Calculated properties

compound; symmetry; system; theory; remark; top optical phonon [cm⁻¹]; measured
GaInPAs; R3m, no. 160; -; PBEsol; without LO-TO splitting; 351; -
Y4OS3; Cmmm, no. 65; -; PBEsol; without LO-TO splitting; 351; -
Ru2NiAl3; P-3m1; +4.5% biaxial strain in the (0001) plane; PBEsol; without LO-TO splitting; 381; -
Sn2InAg; P4/mmm, no. 123; -; PET-MAD-S 1.6 (machine-learned potential); without LO-TO splitting; 109; -
NiIrCoAl; Pmmm, no. 47; -; HISS; "doubtful: it relaxed to a cell whose proportions differ from the given one's by over 8%; without LO-TO splitting"; 310; -
Ir4Cu3; R3; at 20 GPa; HSE12; without LO-TO splitting; 262; -
CaH4O2BrCl; Cm, no. 8; -; HSE06; without LO-TO splitting; 3698; -
Sc2CF2; P-3m1, no. 164; -; HSE06+D3(BJ); without LO-TO splitting; 688; -
La2NBi; P4/nmm; -; MACE-MPA-0 (machine-learned potential); without LO-TO splitting; 434; -
ZrSr6O8; Fm-3m, no. 225; -; PBEsol; without LO-TO splitting; 562; -
SnAuAg; F-43m, no. 216; -; PBEsol; without LO-TO splitting; 141; -
GaCuC4N4; P-43m, no. 215; -; PBEsol; without LO-TO splitting; 2236; -
GaCo2Zn; Fm-3m, no. 225; -; r2SCAN; without LO-TO splitting; 265; -
Y3GaN; Pm-3m; -; SevenNet-0 (machine-learned potential); without LO-TO splitting; 296; -
CuHfSc2; P4/mmm, no. 123; +0.5% uniaxial strain along [001]; HSE06; without LO-TO splitting; 180; -
SnNa2TeO6; R3, no. 146; +2% uniaxial strain along [0001], other dimensions held; PBEsol; without LO-TO splitting; 646; -
hcp Al; -; -0.8% uniaxial strain along [0001]; SevenNet-0 (machine-learned potential); without LO-TO splitting; 236; -
AlAg2Cu2; I4/mmm, no. 139; -; PBEsol; without LO-TO splitting; 283; -
ZnAg3La4; P4/mmm, no. 123; at 2 GPa; PET-OMAD-S (machine-learned potential); "doubtful: it relaxed to a cell whose proportions differ from the given one's by over 8%; without LO-TO splitting"; 132; -
CuAgSO4; I-4; -; PBEsol; without LO-TO splitting; 995; -
SnBrI3; P2_1, no. 4; at 4 GPa; HSE06+D3(BJ); "doubtful; without LO-TO splitting"; 277; -
SiS2; Pna2_1, no. 33; +0.75% biaxial strain in the (001) plane; PET-OMAD-S (machine-learned potential); without LO-TO splitting; 559; unstrained SiS2 (bulk chain structure of edge-sharing tetrahedra, Ibam): highest zone-centre phonon = 630 cm⁻¹ (Raman)
WTi2; I4/mmm, no. 139; +3% biaxial strain in the (001) plane; EAM (force field); without LO-TO splitting; 273; -
Sn7STe6; R-3m, no. 166; -; PBEsol; without LO-TO splitting; 184; -
InTi3B; Pm-3m, no. 221; -; r2SCAN; without LO-TO splitting; 674; -
SrBaTe2; R3m, no. 160; -; r2SCAN; without LO-TO splitting; 141; -
IrLaCa; P3m1, no. 156; on the lattice of SrLaIr; PET-MAD-S 1.6 (machine-learned potential); without LO-TO splitting; 178; -
CdPbTeO6; P312; -; r2SCAN; without LO-TO splitting; 669; -
HgNaSbS4; I-4, no. 82; -; LDA; "doubtful: it relaxed to a cell whose proportions differ from the given one's by over 8%; without LO-TO splitting"; 370; -
Cs2NaNbSe4; I-42m; -; r2SCAN; without LO-TO splitting; 312; -
Zr3C2; P-3m1, no. 164; +1.5% biaxial strain in the (11-20) plane; vdW-DF2; without LO-TO splitting; 504; -
Na2SrGeCl6; R3; on the lattice of Ag2SrGeCl6; PBEsol; without LO-TO splitting; 241; -